Ti3Al3Si2C4 in P-3m1, neutral Al-on-Ti antisite (6-fold site), 48-atom cell by DFT-r2SCAN (remark: doubtful: the cells may differ in a second way, such as a distortion that only some of them made, so their differences needn't come from the stated change) => electronic density of states near the Fermi level (within about 0.4 eV) 0.219 states/eV per atom
GaAl3N2As2 in No. 6 by OFR2 => electronic density of states near the Fermi level (within about 0.4 eV) 0.045 states/eV per atom
La2PdCuGe2 in P-6m2, Si substituting for Ge (next to 3 Pd), 12.5% Si by DFT-HSE06 (remark: doubtful) => electronic density of states near the Fermi level (within about 0.4 eV) 0.376 states/eV per atom
Sr2CaAu in No. 63, Y at the Ca position, sublattice concentration 1/6 by DFT-r2SCAN => electronic density of states near the Fermi level (within about 0.4 eV) 0.984 states/eV per atom
Rh2AgSe4 in No. 141, neutral interstitial Rh, 28 atoms per supercell by DFT-r2SCAN => electronic density of states near the Fermi level (within about 0.4 eV) 0.370 states/eV per atom
PdAl in P213, Zn substituting for Pd, 1 in 16 by DFT (LDA) => electronic density of states near the Fermi level (within about 0.4 eV) 0.171 states/eV per atom
D019 Mn3Sn by TM => electronic density of states near the Fermi level (within about 0.4 eV) 0.911 states/eV per atom, spin polarization ratio near the Fermi energy -38.42 %, maximum local spin moment 3.396 Bohr magnetons; vs measured: ordered moment = 3 μB (hexagonal, AB-stacked breathing kagome, for Mn, neutron diffraction)
TiPt3Se8 in No. 164, neutral Se on the Pt site (site 2 of 2), 36 atoms per supercell by MS0 => electronic density of states near the Fermi level (within about 0.4 eV) 0.207 states/eV per atom
PtCoO2 in No. 166 by vdW-DF3-opt1 => electronic density of states near the Fermi level (within about 0.4 eV) 0.238 states/eV per atom
ScCu5 in No. 191 by TASK => electronic density of states near the Fermi level (within about 0.4 eV) 0.486 states/eV per atom
ZrTiGeSi3 in No. 20 by r²SCAN+SOC => electronic density of states near the Fermi level (within about 0.4 eV) 0.354 states/eV per atom
IrGe4 in No. 152, Re at the Ir position, sublattice concentration 1/6 by N12 => electronic density of states near the Fermi level (within about 0.4 eV) 0.322 states/eV per atom
La2Sc in No. 71 by DFT-PBEsol => electronic density of states near the Fermi level (within about 0.4 eV) 1.491 states/eV per atom
1T-VS2, Ti at the vanadium position, sublattice concentration 1/9 by DFT (LDA) => electronic density of states near the Fermi level (within about 0.4 eV) 0.653 states/eV per atom, spin polarization ratio near the Fermi energy 9.40 %, net spin magnetization integrated over the cell 4.013 Bohr magnetons, maximum local spin moment 0.475 Bohr magnetons
ZrMo2Se4Te2, neutral Te vacancy (next to 1 Mo and 2 Zr) in a sheet, 27 atoms per supercell by DFT (LDA) => electronic density of states near the Fermi level (within about 0.4 eV) 0.447 states/eV per atom
Ca6InO8 in No. 225, neutral Kr interstitial, 30 atoms per supercell by BEEF-vdW => electronic density of states near the Fermi level (within about 0.4 eV) 0.349 states/eV per atom
La2MnCo3As4 in No. 115, Ge at the As position (site 2 of 3), sublattice concentration 1/16 by DFT-r2SCAN (remark: not the ground state; doubtful: the cells may differ in a second way, such as a distortion that only some of them made, so their differences needn't come from the stated change) => electronic density of states near the Fermi level (within about 0.4 eV) 0.464 states/eV per atom, spin polarization ratio near the Fermi energy -19.75 %, maximum local spin moment 3.999 Bohr magnetons
MAX-phase Nb2GaC, Au at the Nb position, 6.25% Au substitution by DFT-HSE06 => electronic density of states near the Fermi level (within about 0.4 eV) 0.318 states/eV per atom
D03 Fe3Ge, Re at the Fe position (next to 4 Fe and 4 Ge), sublattice concentration 1/24 by DFT-PBEsol => electronic density of states near the Fermi level (within about 0.4 eV) 0.863 states/eV per atom, spin polarization ratio near the Fermi energy -3.25 %, net spin magnetization integrated over the cell 40.76 Bohr magnetons, maximum local spin moment 2.590 Bohr magnetons
InAl3B4As8 in Cm, P substituting for As (site 7 of 8), 1 in 24 by DFT-HSE06 => electronic density of states near the Fermi level (within about 0.4 eV) 0.039 states/eV per atom
Ag5Cu in No. 38, Pt at the Cu position, sublattice concentration 1/6 by DFT-r2SCAN => electronic density of states near the Fermi level (within about 0.4 eV) 0.270 states/eV per atom
Ba3Pt7Sn2 in No. 12, neutral Ba on the Pt site (6-fold site), 36 atoms per supercell by r²SCAN+SOC => electronic density of states near the Fermi level (within about 0.4 eV) 0.418 states/eV per atom
SrAu2In in No. 194 by DFT-PBEsol => electronic density of states near the Fermi level (within about 0.4 eV) 0.461 states/eV per atom
LaAg8Zn4 in No. 139 by DFT-r2SCAN => electronic density of states near the Fermi level (within about 0.4 eV) 0.386 states/eV per atom